First-principles data

1. Al3GaN4 (P3m1, #156): r2SCAN+rVV10 computed direct gap E_g,dir 3.869 eV; vs lab value: Al0.75Ga0.25N (alloy, wurtzite, P63mc): band gap = 5.25 eV (film, 300 K, deep-UV photoluminescence)
2. ZrTiMn2Co2 (P-4m2, #115): r2SCAN (remark: doubtful) total magnetic moment per atom 0.83 μ_B/atom
3. Ti5In4Ga (P4/mmm, #123): LDA density of states N(E) averaged over approximately E_F ± 0.2 eV 0.872 states/eV per atom
4. Ag3Ga2FeSeS5 (P1): PBEsol formation energy per atom -0.38 eV atom⁻¹
5. Mn2Zr2CSi2 (I4/mmm, #139): r2SCAN (remark: doubtful) volume 14.9 Å³/atom
6. NbMo (Pm-3m, #221): PET-OMat-S (machine-learned potential) modulus of rigidity (Hill average) 55.77 GPa, VRH Young's modulus 153.8 GPa, elastic tensor component C11 335.4 GPa, elastic tensor component C12 148.9 GPa, elastic tensor component C44 39.01 GPa, polycrystalline Poisson's ratio ν (Hill average) 0.379
7. TiMoNbO6 (P-31c): r2SCAN (remark: not the ground state) formation energy per atom -2.73 eV atom⁻¹
8. LuGaO3 (Pm-3m): PBEsol reciprocal of the direction-averaged inverse hole effective mass 0.769 m_0, modulus of rigidity (Hill average) 104.3 GPa, VRH Young's modulus 267.3 GPa, elastic tensor component C11 366.4 GPa, elastic tensor component C12 122.5 GPa